Calculated properties

Crystal	Space group	Method	Result	experimental value
orthorhombic YF3	Pnma	r²SCAN+rVV10	energy of formation -4.54 eV per atom	formation enthalpy = -1718 kJ/mol, or -4.452 eV per atom (at 298 K)
ZrGeO4	I41/a	vdW-DF-cx	energy of formation -2.70 eV per atom	-
smithsonite (ZnCO3)	-	r²SCAN+D4	volume 9.2 Å³ per atom	volume = 9.39 Å³/atom (diffraction)
BiCdO2Cl	P21/m	r2SCAN	lattice constant a 6.122 Å; lattice constant b 4.153 Å; lattice constant c 7.612 Å; cell angle β 100.81 degrees	a = 7.588, b = 4.14, c = 6.059 Å (293 K, powder X-ray diffraction, on the paper's own axes)